In experiments on CuSn (P63/mmc), the volume is 19.33 Å³/atom (diffraction). According to r²SCAN, NiAs-type CuSn has an average volume per atom of 18.6 Å^3/atom.

At the r2SCAN+rVV10 level, Ti2WGa (space group P4/mmm, No. 123) shows an average volume per atom of 15.7 Å^3/atom.

According to r2SCAN+rVV10, Na24Er7InBr48 (space group P-1, No. 2) has an average volume per atom of 28.2 Å^3/atom.

At the r²SCAN level, Nd3Ag4Sn4 (space group Immm, No. 71) shows an average volume per atom of 24.3 Å^3/atom.

According to r2SCAN+rVV10, Co3Pd5 (space group Cmmm) has an average volume per atom of 13.5 Å^3/atom.

At the r²SCAN level, Gd3Pd6Al2 (space group Im-3m, No. 229) shows an average volume per atom of 19.3 Å^3/atom.

At the HSE06+D3 level, CuAlP2S6 (space group R3, No. 146) shows an average volume per atom of 18.8 Å^3/atom.

At the r²SCAN level, CuPt3(SO4)4 (space group P-1, No. 2) shows an average volume per atom of 14.3 Å^3/atom.

When Y5Ge4 (Pnma) is measured, the volume is 24.04 Å³/atom (298 K, diffraction). According to revTPSS, Y5Ge4 (space group Pnma) has an average volume per atom of 23.7 Å^3/atom.

At the r²SCAN level, CaPt4Ga2 (space group I4/mmm) shows an average volume per atom of 16.7 Å^3/atom.

According to r2SCAN+rVV10, Mg3Al14O24 (space group Cm, No. 8) has an average volume per atom of 9.3 Å^3/atom.

In experiments on ScGa2 (Imma), the volume is 18.06 Å³/atom (diffraction). According to r²SCAN, ScGa2 (space group Cmmm, No. 65) has an average volume per atom of 17.7 Å^3/atom.

At the r²SCAN level, Na2BiO3 (space group C2/c, No. 15) shows an average volume per atom of 13.3 Å^3/atom.

At the r2SCAN+U level, CaCrTi(PO4)3 (space group R3c, No. 161) shows an average volume per atom of 12.7 Å^3/atom.

Experiment gives PrPdSn (Pnma) a volume of 23.26 Å³/atom (diffraction). At the r²SCAN level, PrPdSn (space group P-62m, No. 189) shows an average volume per atom of 23.4 Å^3/atom.

At the r²SCAN level, Co3Ni9P4 (space group P1) shows an average volume per atom of 10.7 Å^3/atom.